Computed values

Calculations on ordered WSe1.25Te0.75 (Cm) (+0.8% biaxial strain in the (100) plane) with PBE+D3(BJ) yield a computed band-gap energy of 0.75 eV. With SevenNet-0 (machine-learned potential), we obtain for InAlO3 (R3c) (+2% uniaxial strain along [1-100]) an average volume per atom of 10.6 Å³/atom. Calculations on ordered K0.5Li0.5S (P63/mmc) with PBEsol yield an average volume per atom of 23.2 Å³/atom. Calculations on Li4AgCl5 (R-3m) (+1% uniaxial strain along [11-20]) with PBE yield an electron effective mass of 0.71 m0. With PBEsol, we obtain for LiAgSe (P21) (+0.5% biaxial strain in the (001) plane) an elastic strain energy of 0.139 meV/atom and a mean in-plane stress σ∥ (positive = tensile) of 0.313 GPa. With r2SCAN+rVV10, we obtain for Mg4HfTiO8 (C2/m) (remark: doubtful) a mh* (harmonic average over directions) of 1.829 m0. Calculations on ordered Y2Ga0.5Al0.5Sb3 (Pm) with r²SCAN yield a formation energy of -0.70 eV per atom. With revTPSS, we obtain for TaMoCo2 (Cmmm) (+1.2% shear strain between [001] and [100]) a computed band-gap energy of 0.00 eV. With PBE+U, we obtain for NaMn4O8 (C2/m) an average volume per atom of 13.4 Å³/atom. With MACE-MPA-0 (machine-learned potential), we obtain for ordered Sn0.25Ge0.375Si0.375 (Cm) (remark: without LO-TO splitting) a highest-frequency Γ mode without LO–TO splitting of 384 cm^-1. With PBEsol, we obtain for a 2D form of Ba3SnO4 (+2% uniaxial strain along a shortest lattice vector) a b lattice parameter of 7.855 angstrom, a mean nearest-neighbour distance of 2.319 angstrom, a height difference Δz between the highest and lowest atoms of 2.207 angstrom, a minimum first-shell coordination distance d_min of Sn of 2.131 angstrom, a distance from Sn to its farthest first-shell neighbor of 2.131 angstrom and an in-plane transverse strain of -0.646 %. With PBEsol, we obtain for Sc4CN3 (Pm-3m) an average volume per atom of 11.4 Å³/atom. With PET-OMat-S (machine-learned potential), we obtain for calcite-type AlBO3 (remark: without LO-TO splitting) a highest-frequency Γ mode without LO–TO splitting of 1218 cm^-1. Calculations on IrNi3CuAl5 (P4mm) with revTPSS yield a near-Fermi-level density of states (DOS, window half-width ≈ 0.2 eV) of 0.309 states/eV per atom. Calculations on CuHfN2 (P3m1) (-1.5% uniaxial strain along [0001]) with LDA yield an average volume per atom of 11.1 Å³/atom. With PBEsol, we obtain for Lu2Pb2O7 (C2/m) a mass density of 7.995 g cm⁻³, a mean nearest-neighbour distance of 2.082 angstrom, a length of lattice vector a of 6.939 angstrom, a b lattice parameter of 9.613 angstrom, a unit-cell parameter c of 5.586 angstrom and a lattice parameter β (conventional cell) of 102.4 deg. Calculations on CrTi2HfN4 (P2/m) with PET-OMat-S (machine-learned potential) yield a softest optical mode frequency at q = 0 (negative if unstable) of 55.04 cm^-1. Calculations on GeSi3C (R3m) (+1.2% biaxial strain in the (0001) plane) with MACE-MPA-0 (machine-learned potential) yield an elastic strain energy of 2.310 meV/atom and a mean in-plane stress σ∥ (positive = tensile) of 1.830 GPa. With PBE, we obtain for PbCd2SSe2 (P-3m1) (+3.6% biaxial strain in the (0001) plane) (remark: without LO-TO splitting) a highest-frequency Γ mode without LO–TO splitting of 185 cm^-1. Calculations on ordered PbZr0.5Ti0.5O3 (P4/mmm) with PBEsol yield a bulk modulus K of 179 GPa. Measurements on PbZr0.5Ti0.5O3 (alloy) find a bulk modulus of 76 GPa (ceramic, sample possibly porous). With PBEsol, we obtain for ScAlN2 (Pna21) a total energy with respect to the R-3m structure of 49.94 meV/atom. With PBE+D3(BJ), we obtain for NbW3S7Se (Pm) (+2% biaxial strain in the (001) plane) an average volume per atom of 18.5 Å³/atom. Calculations on LaTaO4 (P2/c) (+1% uniaxial strain along [001]) with PET-OMat-S (machine-learned potential) yield an elastic strain energy of 0.728 meV/atom and an axial stress under uniaxial loading (tensile positive) of 1.699 GPa. With PBE, we obtain for Ni4B3 (C2/c) (+1% biaxial strain in the (100) plane) an average volume per atom of 8.7 Å³/atom. Measurements on unstrained Ni4B3 (C2/c) find a volume of 8.52 Å³/atom (diffraction).